Simulation summary

We ran DFT-HSE06 on V<sub>2</sub>AuCu (space group P4/mmm) and found that its volume per atom is 13.7 A^3/atom.
We ran DFT-PBEsol on Sc<sub>2</sub>AgAl (space group P4/mmm) and found that its volume per atom is 19.2 A^3/atom.
When In<sub>5</sub>P<sub>2</sub>As<sub>2</sub>Sb (space group Cm) (-0.8% uniaxial strain along [100]) is calculated with r²SCAN+D3(BJ)-ATM, the volume per atom is 28.1 A^3/atom.
We ran r²SCAN+D3(BJ)-ATM on MgYNO (space group Pmc21) and found that its volume per atom is 14.3 A^3/atom.
We ran PET-OMAD-S (machine-learned potential) on Ba<sub>2</sub>P (space group Fm-3m) and found that its volume per atom is 36.3 A^3/atom.
We ran HISS on NaSr<sub>2</sub>LaSe<sub>4</sub> (space group P2/m) and found that its volume per atom is 29.4 A^3/atom.
We ran DFT-PBEsol on Rb2Al2SiGe (space group Amm2) (remark: doubtful: two programs disagree under PBEsol) and found that its volume per atom is 30.0 A^3/atom.
We ran r²SCAN+rVV10 on GaS (space group R-3m) (-1.5% uniaxial strain along [0001]) and found that its volume per atom is 21.4 A^3/atom. In the lab, unstrained GaS (P63/mmc) shows a volume of 21.57 Å³/atom (diffraction).
When TlScF<sub>6</sub> (space group R-3) (at 20 GPa) is calculated with MACE-MPA-0 (machine-learned potential), the volume per atom is 11.6 A^3/atom.
We ran DFT-r2SCAN on RbInO2 (space group R-3m) and found that its volume per atom is 15.6 A^3/atom.
When L11 PtCu is calculated with optB88-vdW, the volume per atom is 14.2 A^3/atom.
We ran DFT-PBEsol on Ru<sub>2</sub>Si (space group Fm-3m) and found that its volume per atom is 14.4 A^3/atom.